monoclinic Cd3Al2GaSb3Te3 [Cm]; PET-MAD-S 1.6 (machine-learned potential); atomic volume: 32 A^3/atom
rhombohedral Zr2V3Ir [R-3m]; vdW-DF-cx; atomic volume: 16 A^3/atom
Ba2BiSbO6 [R-3], at 2 GPa; DFT (r2SCAN); atomic volume: 15 A^3/atom [measured: Ba2BiSbO6 (R-3) at ambient pressure: volume = 15.66 Å³/atom (diffraction)]
SrMg2AuGa [I4mm]; DFT (PBEsol); atomic volume: 23 A^3/atom
hexagonal Nb4B2SnO [P-6m2]; DFT (PBEsol); atomic volume: 14 A^3/atom
In4Sb3Bi [P-43m], +1.5% biaxial strain in the (001) plane; DFT (r2SCAN); atomic volume: 37 A^3/atom
monoclinic Mg3BiClI2 [Pm]; DFT (r2SCAN); atomic volume: 37 A^3/atom
tetragonal MnNi5 [P4/mmm]; MACE-MPA-0 (machine-learned potential) (remark: not the ground state); atomic volume: 11 A^3/atom
WV [Pm-3m]; vdW-DF2; atomic volume: 15 A^3/atom
tetragonal Li2InGaSe4 [I-4], at a pressure of 3 GPa; B3LYP; atomic volume: 24 A^3/atom
tetragonal Ba2IrO4 [I4/mmm], -1% (110) biaxial strain; hybrid DFT (HSE06); atomic volume: 15 A^3/atom
rhombohedral Ta3C2 [R-3c]; DFT (r2SCAN); atomic volume: 13 A^3/atom